We ran PBE on K2La2Ti3O10 (I4/mmm) (+0.8% biaxial strain in the (110) plane) and found that its calculated bandgap energy is 2.1 eV. As measured, unstrained K2La2Ti3O10 (I4/mmm) has a band gap of 3.63 eV (powder, diffuse reflectance).